Computed values

formula; symmetry; method; result; measured
Ca6GeO8; Fm-3m; Boltzmann equation in r²SCAN; "proportion of κ_L due to wave-like phonon tunnelling at 300 K (Boltzmann equation, r2SCAN) 6.08 %; max-to-min anisotropy ratio of the phonon thermal conductivity at 300 K from r²SCAN BTE calculations 1.00; worst-direction phonon thermal conductivity k_ph at 300 K (Boltzmann transport, r2SCAN) 8.71 W m-1 K-1; average relative linewidth ⟨Γ/ω⟩ at 300 K from the r2SCAN phonon Boltzmann equation 1.93 %; r2SCAN direction-averaged lattice thermal conductivity κ_L at 300 K 8.7 W m-1 K-1"; -
AgCuGa2O4; P-6m2; Boltzmann equation in r²SCAN; "proportion of κ_L due to wave-like phonon tunnelling at 300 K (Boltzmann equation, r2SCAN) 1.00 %; max-to-min anisotropy ratio of the phonon thermal conductivity at 300 K from r²SCAN BTE calculations 1.41; worst-direction phonon thermal conductivity k_ph at 300 K (Boltzmann transport, r2SCAN) 19.59 W m-1 K-1; average relative linewidth ⟨Γ/ω⟩ at 300 K from the r2SCAN phonon Boltzmann equation 1.50 %; r2SCAN direction-averaged lattice thermal conductivity κ_L at 300 K 22.3 W m-1 K-1"; -
MgB4; Pnma; Boltzmann equation in r²SCAN; "proportion of κ_L due to wave-like phonon tunnelling at 300 K (Boltzmann equation, r2SCAN) 3.88 %; average relative linewidth ⟨Γ/ω⟩ at 300 K from the r2SCAN phonon Boltzmann equation 1.12 %; r2SCAN direction-averaged lattice thermal conductivity κ_L at 300 K 14.43 W m-1 K-1"; -
triclinic ScSeS; P-1, No. 2; Boltzmann equation in r²SCAN; "proportion of κ_L due to wave-like phonon tunnelling at 300 K (Boltzmann equation, r2SCAN) 6.14 %; max-to-min anisotropy ratio of the phonon thermal conductivity at 300 K from r²SCAN BTE calculations 1.62; worst-direction phonon thermal conductivity k_ph at 300 K (Boltzmann transport, r2SCAN) 2.00 W m-1 K-1; average relative linewidth ⟨Γ/ω⟩ at 300 K from the r2SCAN phonon Boltzmann equation 2.65 %; isotropic average of the lattice thermal conductivity tensor at 300 K (Boltzmann transport, r2SCAN meta-GGA) 2.72 W m-1 K-1"; -
monoclinic Cs6Rb2HfSnO8; Pc, No. 7; Boltzmann equation in r²SCAN; "proportion of κ_L due to wave-like phonon tunnelling at 300 K (Boltzmann equation, r2SCAN) 50.00 %; max-to-min anisotropy ratio of the phonon thermal conductivity at 300 K from r²SCAN BTE calculations 1.14; worst-direction phonon thermal conductivity k_ph at 300 K (Boltzmann transport, r2SCAN) 0.53 W m-1 K-1; average relative linewidth ⟨Γ/ω⟩ at 300 K from the r2SCAN phonon Boltzmann equation 7.90 %; r2SCAN direction-averaged lattice thermal conductivity κ_L at 300 K 0.55 W m-1 K-1"; -
tetragonal Be2PtS3; P-4m2, No. 115; Boltzmann equation in r²SCAN; "proportion of κ_L due to wave-like phonon tunnelling at 300 K (Boltzmann equation, r2SCAN) 0.18 %; max-to-min anisotropy ratio of the phonon thermal conductivity at 300 K from r²SCAN BTE calculations 5.53; worst-direction phonon thermal conductivity k_ph at 300 K (Boltzmann transport, r2SCAN) 11.08 W m-1 K-1; average relative linewidth ⟨Γ/ω⟩ at 300 K from the r2SCAN phonon Boltzmann equation 0.32 %; r2SCAN direction-averaged lattice thermal conductivity κ_L at 300 K 44.5 W m-1 K-1"; -
trigonal Ti2SnO6; P-31m, No. 162; Boltzmann equation in r²SCAN; "proportion of κ_L due to wave-like phonon tunnelling at 300 K (Boltzmann equation, r2SCAN) 7.66 %; max-to-min anisotropy ratio of the phonon thermal conductivity at 300 K from r²SCAN BTE calculations 1.04; worst-direction phonon thermal conductivity k_ph at 300 K (Boltzmann transport, r2SCAN) 7.93 W m-1 K-1; r2SCAN average phonon linewidth-to-frequency ratio at 300 K 5.5 %; r2SCAN direction-averaged lattice thermal conductivity κ_L at 300 K 8.17 W m-1 K-1"; -
triclinic Mg4ZrN4; P-1, No. 2; Boltzmann equation in r²SCAN; "proportion of κ_L due to wave-like phonon tunnelling at 300 K (Boltzmann equation, r2SCAN) 7.94 %; max-to-min anisotropy ratio of the phonon thermal conductivity at 300 K from r²SCAN BTE calculations 1.36; worst-direction phonon thermal conductivity k_ph at 300 K (Boltzmann transport, r2SCAN) 5.93 W m-1 K-1; average relative linewidth ⟨Γ/ω⟩ at 300 K from the r2SCAN phonon Boltzmann equation 2.22 %; isotropic average of the lattice thermal conductivity tensor at 300 K (Boltzmann transport, r2SCAN meta-GGA) 6.78 W m-1 K-1"; -
trigonal ordered Ga0.5Al0.5N; P3m1, No. 156; Boltzmann equation in r²SCAN; "proportion of κ_L due to wave-like phonon tunnelling at 300 K (Boltzmann equation, r2SCAN) 0.00 %; max-to-min anisotropy ratio of the phonon thermal conductivity at 300 K from r²SCAN BTE calculations 1.61; worst-direction phonon thermal conductivity k_ph at 300 K (Boltzmann transport, r2SCAN) 132.79 W m-1 K-1; average relative linewidth ⟨Γ/ω⟩ at 300 K from the r2SCAN phonon Boltzmann equation 0.30 %; r2SCAN direction-averaged lattice thermal conductivity κ_L at 300 K 186.4 W m-1 K-1"; -
monoclinic arsenic selenide; P2_1/c, No. 14; Boltzmann equation in r²SCAN+rVV10; "proportion of κ_L due to wave-like phonon tunnelling at 300 K (Boltzmann equation, r2SCAN) 4.42 %; max-to-min anisotropy ratio of the phonon thermal conductivity at 300 K from r²SCAN BTE calculations 4.79; worst-direction phonon thermal conductivity k_ph at 300 K (Boltzmann transport, r2SCAN) 0.69 W m-1 K-1; average relative linewidth ⟨Γ/ω⟩ at 300 K from the r2SCAN phonon Boltzmann equation 1.19 %; isotropically averaged lattice contribution to the thermal conductivity at 300 K (vdW-corrected r2SCAN) 1.9 W m-1 K-1"; As2Se3 (phase not stated): thermal conductivity = 1.4 W/(m K) (298 K)
tetragonal Al4CON2; I-42m, No. 121; Boltzmann equation in r²SCAN; "proportion of κ_L due to wave-like phonon tunnelling at 300 K (Boltzmann equation, r2SCAN) 0.39 %; max-to-min anisotropy ratio of the phonon thermal conductivity at 300 K from r²SCAN BTE calculations 1.01; worst-direction phonon thermal conductivity k_ph at 300 K (Boltzmann transport, r2SCAN) 88.34 W m-1 K-1; average relative linewidth ⟨Γ/ω⟩ at 300 K from the r2SCAN phonon Boltzmann equation 0.32 %; r2SCAN direction-averaged lattice thermal conductivity κ_L at 300 K 88.55 W m-1 K-1"; -
tetragonal ZnBeTe2; P-4m2, No. 115; Boltzmann equation in r²SCAN+rVV10; "proportion of κ_L due to wave-like phonon tunnelling at 300 K (Boltzmann equation, r2SCAN) 0.19 %; max-to-min anisotropy ratio of the phonon thermal conductivity at 300 K from r²SCAN BTE calculations 1.20; lattice thermal conductivity along the least conductive direction at 300 K (dispersion-corrected r2SCAN) 18.9 W m-1 K-1; average relative linewidth ⟨Γ/ω⟩ at 300 K from the r2SCAN phonon Boltzmann equation 0.50 %; isotropic average of the lattice thermal conductivity tensor at 300 K (Boltzmann transport, r2SCAN meta-GGA) 21.38 W m-1 K-1"; -
orthorhombic RhSnSbO6; Cmmm, No. 65; Boltzmann equation in r²SCAN; "proportion of κ_L due to wave-like phonon tunnelling at 300 K (Boltzmann equation, r2SCAN) 1.33 %; max-to-min anisotropy ratio of the phonon thermal conductivity at 300 K from r²SCAN BTE calculations 1.60; lowest directional κ_L at 300 K (r2SCAN) 27.1 W m-1 K-1; average relative linewidth ⟨Γ/ω⟩ at 300 K from the r2SCAN phonon Boltzmann equation 0.58 %; isotropic average of the lattice thermal conductivity tensor at 300 K (Boltzmann transport, r2SCAN meta-GGA) 34.70 W m-1 K-1"; -
PtS; P42/mmc; Boltzmann equation in r²SCAN; "proportion of κ_L due to wave-like phonon tunnelling at 300 K (Boltzmann equation, r2SCAN) 0.09 %; max-to-min anisotropy ratio of the phonon thermal conductivity at 300 K from r²SCAN BTE calculations 1.03; worst-direction phonon thermal conductivity k_ph at 300 K (Boltzmann transport, r2SCAN) 73.60 W m-1 K-1; average relative linewidth ⟨Γ/ω⟩ at 300 K from the r2SCAN phonon Boltzmann equation 0.21 %; r2SCAN direction-averaged lattice thermal conductivity κ_L at 300 K 75.0 W m-1 K-1"; -
antifluorite K2O; Fm-3m; Boltzmann equation in r²SCAN; "proportion of κ_L due to wave-like phonon tunnelling at 300 K (Boltzmann equation, r2SCAN) 7.00 %; max-to-min anisotropy ratio of the phonon thermal conductivity at 300 K from r²SCAN BTE calculations 1.00; worst-direction phonon thermal conductivity k_ph at 300 K (Boltzmann transport, r2SCAN) 3.89 W m-1 K-1; average relative linewidth ⟨Γ/ω⟩ at 300 K from the r2SCAN phonon Boltzmann equation 7.40 %; r2SCAN direction-averaged lattice thermal conductivity κ_L at 300 K 3.89 W m-1 K-1"; -
hexagonal ordered GeTe0.75Se0.25; P6_3mc, No. 186; Boltzmann equation in r²SCAN+rVV10; "proportion of κ_L due to wave-like phonon tunnelling at 300 K (Boltzmann equation, r2SCAN) 8.68 %; max-to-min anisotropy ratio of the phonon thermal conductivity at 300 K from r²SCAN BTE calculations 5.64; worst-direction phonon thermal conductivity k_ph at 300 K (Boltzmann transport, r2SCAN) 0.82 W m-1 K-1; average relative linewidth ⟨Γ/ω⟩ at 300 K from the r2SCAN phonon Boltzmann equation 1.53 %; isotropic average of the lattice thermal conductivity tensor at 300 K (Boltzmann transport, r2SCAN meta-GGA) 3.35 W m-1 K-1"; -
tetragonal cadmium silicon phosphide; I-42d, No. 122; Boltzmann equation in r²SCAN; "proportion of κ_L due to wave-like phonon tunnelling at 300 K (Boltzmann equation, r2SCAN) 0.74 %; max-to-min anisotropy ratio of the phonon thermal conductivity at 300 K from r²SCAN BTE calculations 1.09; worst-direction phonon thermal conductivity k_ph at 300 K (Boltzmann transport, r2SCAN) 12.00 W m-1 K-1; average relative linewidth ⟨Γ/ω⟩ at 300 K from the r2SCAN phonon Boltzmann equation 0.82 %; r2SCAN direction-averaged lattice thermal conductivity κ_L at 300 K 12.72 W m-1 K-1"; thermal conductivity = 13.6 W/(m K) (295 K)
orthorhombic KAl2GeAs; Pnma, No. 62; Boltzmann equation in r²SCAN+rVV10; "proportion of κ_L due to wave-like phonon tunnelling at 300 K (Boltzmann equation, r2SCAN) 2.97 %; lattice thermal conductivity anisotropy κ_max/κ_min at 300 K (dispersion-corrected r2SCAN) 2.4; lattice thermal conductivity along the least conductive direction at 300 K (dispersion-corrected r2SCAN) 3.64 W m-1 K-1; mean phonon Γ/ω (r2SCAN+vdW, 300 K) 1.0 %; isotropic average of the lattice thermal conductivity tensor at 300 K (Boltzmann transport, r2SCAN meta-GGA) 5.80 W m-1 K-1"; -
monoclinic Te7S2; C2, No. 5; Boltzmann equation in r²SCAN+rVV10; "proportion of κ_L due to wave-like phonon tunnelling at 300 K (Boltzmann equation, r2SCAN) 6.92 %; max-to-min anisotropy ratio of the phonon thermal conductivity at 300 K from r²SCAN BTE calculations 1.85; worst-direction phonon thermal conductivity k_ph at 300 K (Boltzmann transport, r2SCAN) 0.87 W m-1 K-1; average relative linewidth ⟨Γ/ω⟩ at 300 K from the r2SCAN phonon Boltzmann equation 2.56 %; isotropic average of the lattice thermal conductivity tensor at 300 K (Boltzmann transport, r2SCAN meta-GGA) 1.17 W m-1 K-1"; -
orthorhombic SrMgO2; Pnma, No. 62; Boltzmann equation in r²SCAN; "proportion of κ_L due to wave-like phonon tunnelling at 300 K (Boltzmann equation, r2SCAN) 5.79 %; max-to-min anisotropy ratio of the phonon thermal conductivity at 300 K from r²SCAN BTE calculations 2.00; worst-direction phonon thermal conductivity k_ph at 300 K (Boltzmann transport, r2SCAN) 4.66 W m-1 K-1; average relative linewidth ⟨Γ/ω⟩ at 300 K from the r2SCAN phonon Boltzmann equation 1.84 %; isotropic average of the lattice thermal conductivity tensor at 300 K (Boltzmann transport, r2SCAN meta-GGA) 6.93 W m-1 K-1; r2SCAN orientationally averaged lattice thermal conductivity κ_lat for 20 nm grains at 300 K 3.7 W m-1 K-1"; -
cubic Ti6Ga2O; Fm-3m, No. 225; Boltzmann equation in r²SCAN; "proportion of κ_L due to wave-like phonon tunnelling at 300 K (Boltzmann equation, r2SCAN) 2.85 %; max-to-min anisotropy ratio of the phonon thermal conductivity at 300 K from r²SCAN BTE calculations 1.00; worst-direction phonon thermal conductivity k_ph at 300 K (Boltzmann transport, r2SCAN) 12.88 W m-1 K-1; average relative linewidth ⟨Γ/ω⟩ at 300 K from the r2SCAN phonon Boltzmann equation 0.77 %; isotropic average of the lattice thermal conductivity tensor at 300 K (Boltzmann transport, r2SCAN meta-GGA) 12.88 W m-1 K-1; r2SCAN orientationally averaged lattice thermal conductivity κ_lat for 50 nm grains at 300 K 7.9 W m-1 K-1"; -
monoclinic Y3ONS2; C2/m, No. 12; Boltzmann equation in r²SCAN; "proportion of κ_L due to wave-like phonon tunnelling at 300 K (Boltzmann equation, r2SCAN) 2.50 %; max-to-min anisotropy ratio of the phonon thermal conductivity at 300 K from r²SCAN BTE calculations 2.12; worst-direction phonon thermal conductivity k_ph at 300 K (Boltzmann transport, r2SCAN) 5.22 W m-1 K-1; average relative linewidth ⟨Γ/ω⟩ at 300 K from the r2SCAN phonon Boltzmann equation 1.08 %; isotropic average of the lattice thermal conductivity tensor at 300 K (Boltzmann transport, r2SCAN meta-GGA) 7.63 W m-1 K-1; r2SCAN orientationally averaged lattice thermal conductivity κ_lat for 20 nm grains at 300 K 2.8 W m-1 K-1"; -
Sc6IrO12; R-3; Boltzmann equation in r²SCAN; "proportion of κ_L due to wave-like phonon tunnelling at 300 K (Boltzmann equation, r2SCAN) 11.63 %; average relative linewidth ⟨Γ/ω⟩ at 300 K from the r2SCAN phonon Boltzmann equation 2.25 %"; -
rhombohedral SrPb4Se5; R-3m, No. 166; Boltzmann equation in r²SCAN+rVV10; "proportion of κ_L due to wave-like phonon tunnelling at 300 K (Boltzmann equation, r2SCAN) 32.21 %; max-to-min anisotropy ratio of the phonon thermal conductivity at 300 K from r²SCAN BTE calculations 1.07; worst-direction phonon thermal conductivity k_ph at 300 K (Boltzmann transport, r2SCAN) 0.94 W m-1 K-1; average relative linewidth ⟨Γ/ω⟩ at 300 K from the r2SCAN phonon Boltzmann equation 6.85 %; isotropic average of the lattice thermal conductivity tensor at 300 K (Boltzmann transport, r2SCAN meta-GGA) 0.99 W m-1 K-1"; -